[LDA] Ge3Cl4Br2 [P-3m1, trigonal]: hole effective mass (harmonic mean over directions) = 1.167 m0
[LDA] Sn5Ge3O8 [I4mm, tetragonal]: hole effective mass (harmonic mean over directions) = 1.147 m0
[r²SCAN] As2O3 [P-421c]: hole effective mass (harmonic mean over directions) = 2.026 m0, G_VRH = 11.10 GPa, VRH-averaged elastic modulus E = 26.46 GPa, second-order elastic constant C11 = 16.79 GPa, second-order elastic constant C12 = 4.10 GPa [measured: As2O3 (amorphous): shear modulus 4.5 GPa, Young's modulus 11.9 GPa]
[rVV10] C2H7N3O2 [P-1] (remark: doubtful): hole effective mass (harmonic mean over directions) = 3.914 m0
[r²SCAN+D3(BJ)] WSSe [Pm, monoclinic], uniaxially strained by +0.75% along [001]: hole effective mass (harmonic mean over directions) = 0.758 m0
[HSE] NbScCaRaO6 [F-43m, cubic] (remark: doubtful): hole effective mass (harmonic mean over directions) = 1.345 m0
[HSE] alpha-nickel molybdate [C2/m, monoclinic], biaxially strained by +2.4% in the (001) plane: hole effective mass (harmonic mean over directions) = 1.311 m0, largest atomic spin magnetic moment = 1.753 μ_B, strain energy per atom = 7.896 meV atom⁻¹, ⟨σ∥⟩ (tension positive) = 4.025 GPa [measured: unstrained NiMoO4 (C2/m): ordered moment 1.62 μB (for Ni, 1.5 K, neutron powder diffraction)]
[rVV10] C4Br2F6Te [C2/c], at 3 GPa: hole effective mass (harmonic mean over directions) = 1.756 m0
[mBJ] GaAlAg4B2S8 [C2, monoclinic]: hole effective mass (harmonic mean over directions) = 1.163 m0
[r²SCAN+rVV10] Ge6H12N3OP [R3m, rhombohedral]: hole effective mass (harmonic mean over directions) = 4.094 m0
[GGA-PBEsol] barium zirconium nitride (BaZrN2) [P4/nmm, tetragonal], uniaxially strained by +3% along [001], zero transverse strain: hole effective mass (harmonic mean over directions) = 0.470 m0, strain energy per atom = 5.974 meV atom⁻¹, uniaxial tensile stress (negative in compression) = 3.621 GPa
[AM05] Ca2MoO5 [I4mm] (remark: doubtful): hole effective mass (harmonic mean over directions) = 2.241 m0
[rev-vdW-DF2] Cd3Bi2S2Cl8 [C2/m]: hole effective mass (harmonic mean over directions) = 1.708 m0
[GGA-PBEsol] α-zinc pyrovanadate, pressure: 1.5 GPa: hole effective mass (harmonic mean over directions) = 1.902 m0
[MGGAC] LiTiRhSn intermetallic [F-43m, cubic] (remark: doubtful): hole effective mass (harmonic mean over directions) = 0.944 m0
[r²SCAN] magnesium lanthanum zirconium oxide (MgLa2ZrO6) [R-3, rhombohedral], biaxially strained by +1.5% in the (0001) plane: hole effective mass (harmonic mean over directions) = 1.143 m0, median photon energy of the optical transitions = 8.691 eV, strain energy per atom = 6.111 meV atom⁻¹, ⟨σ∥⟩ (tension positive) = 5.154 GPa
[vdW-DF-C09] Zn2Cd2SSe3 [P3m1, trigonal]: hole effective mass (harmonic mean over directions) = 0.291 m0
[r²SCAN+D3(BJ)] C5H9NO6S [P-1, triclinic], uniaxially strained by +1.5% along [001] (remark: doubtful): hole effective mass (harmonic mean over directions) = 4.678 m0
[LDA] lithium silver indium selenide (LiAgIn2Se4) [I-4, tetragonal]: hole effective mass (harmonic mean over directions) = 0.340 m0
[LDA] α-GeSe [Pnma], +0.75% uniaxial strain along [010] (remark: doubtful): hole effective mass (harmonic mean over directions) = 1.533 m0
[TASK] ScGe2SbTe5 [P3m1], at 1 GPa: hole effective mass (harmonic mean over directions) = 0.057 m0
[r²SCAN] Pb3ZnS4 [Pmm2]: hole effective mass (harmonic mean over directions) = 0.323 m0
[HSE06+D3] naphthalene [P2_1/c, monoclinic], pressure: 0.5 GPa (remark: doubtful): hole effective mass (harmonic mean over directions) = 2.362 m0
[rSCAN] yttrium scandium oxide (YScO4) [Cm, monoclinic]: hole effective mass (harmonic mean over directions) = 1.946 m0